DFT results

DFT-LDA run on Al5 Ga1 N4 P2 (P3m1), neutral V_Al defect (site 1 of 5), 36-atom cell, from the pure elements (remark: doubtful: it includes the strain energy of another functional's geometry) finished: formation enthalpy = 4.5 eV
r2SCAN meta-GGA run on Ti2MoAl3 (Cmmm) finished: volume per atom = 16 Å³/atom
HSE06 hybrid DFT run on Al5 Cu1 Ti1 (R3m), neutral Cu_Al defect (site 1 of 5), 28-atom cell, from the pure elements (remark: doubtful: it includes the strain energy of another functional's geometry) finished: formation enthalpy = -0.1 eV
r2SCAN meta-GGA run on Pd1 Sr1 Te3 Zr1 (P21/m) finished: volume per atom = 28 Å³/atom
PET-MAD-S 1.6 (machine-learned potential) run on Ag1 La5 Sn2 (I4/mmm), neutral La_Ag defect, 32-atom cell, from the pure elements finished: formation enthalpy = -0.7 eV
MS-B86bl run on Ag1 Al2 Mn1(110) surface (P4/mmm), 9.8 Å film finished: net spin moment = 0.7 μB/atom
HSE06 hybrid DFT run on C4 Ta3 Zr1 (Pmmm) finished: DOS within ~0.4 eV of EF = 0.278 states/eV per atom
PET-MAD-S 1.6 (machine-learned potential) run on Mg1 Pd2 Sr1 (R-3m) finished: elastic stiffness constant C44 = 19.75 GPa, ν (Hill average) = 0.280, longitudinal sound speed in the polycrystalline material = 3.754 km/s, isotropic aggregate VS = 2.075 km/s, θD^el = 242.0 K
r2SCAN-L run on LiCdI3 (C2/m), sheet, 2 layers finished: CBM depth below vacuum = 3.4 eV
r2SCAN meta-GGA run on Ge2 S3 Sb4 Te5 (Cm), P_S defect (site 1 of 3), 1 in 9 (remark: doubtful: it includes the strain energy of another functional's geometry) finished: energy of substitution = 0.7 eV
HSE06 hybrid DFT run on Hf1 O6 Pb1 Sc2 (R3), neutral Hf_Pb defect, 40-atom cell, from the pure elements finished: formation enthalpy = -1.0 eV
GGA-PBEsol run on Mn1 Ta2(001) surface (I4/mmm), 14.5 Å film finished: DOS within ~0.2 eV of EF = 0.830 states/eV per atom
HSE06 hybrid DFT run on Ir1 Pt1 Rh1 Y3 Zn3 (P3) finished: DOS within ~0.4 eV of EF = 0.467 states/eV per atom
HSE06 hybrid DFT run on Te1 Zn1, Si_Te defect, 1 in 16 finished: theoretical maximum bandgap in the neighbourhood of the Fermi energy = 1.928 eV, theoretical energy separation between the highest filled and lowest empty states = 0.000 eV [measured: undoped Te1 Zn1 (F-43m): band gap 2.39 eV (2 K)]
PET-OMat-S (machine-learned potential) run on Pt2Pd4B (Fddd), neutral Pd vacancy, 28-atom cell, from the pure elements finished: formation enthalpy = 1.3 eV
GGA-PBEsol run on Cr1 Ni3 Pt1(010) surface (C2/m), 3.6 Å film finished: DOS within ~0.2 eV of EF = 1.765 states/eV per atom
HSE06 hybrid DFT run on C2 Ga2 Mo3 Ti1(11-20) surface (P3m1), 7.6 Å film finished: DOS within ~0.2 eV of EF = 0.397 states/eV per atom
GGA-PBEsol run on ZrTa2Si2 (P4/mbm), Hf substituting for Zr, 1 in 6 finished: energy of substitution = 0.0 eV
SevenNet-0 (machine-learned potential) run on Co8 Sc4 Ti3 Zr1 (Pm-3m) finished: B0 = 141 GPa
GGA-PBEsol run on Ni1 Si2 Y2 (C2/m) finished: a = 10.15 angstrom, b-axis length = 4.136 angstrom, lattice parameter c = 9.949 angstrom, crystallographic density Dx = 5.285 g cm⁻³, mean distance to the closest neighbouring atom = 2.581 angstrom, ∠(a, c) of the conventional cell = 118.3 degrees
r2SCAN+SOC run on LaTaGe (P4/nmm), (100) surface, 4.0 Å film finished: work function Φ = 3.1 eV
r2SCAN meta-GGA run on Mo1 Si1 Zr1 (Pnma), Au_Mo defect, 12.5% Au finished: DOS within ~0.4 eV of EF = 0.449 states/eV per atom
GGA-PBEsol run on La2 O5 Sr2 (Cmce), Ba_La defect, 1 in 8 finished: energy of substitution = 3.9 eV
r2SCAN meta-GGA run on Ca1 Pt1 Zn2(11-20) surface (R3m), 8.7 Å film finished: surface energy σ = 1.0 J m-2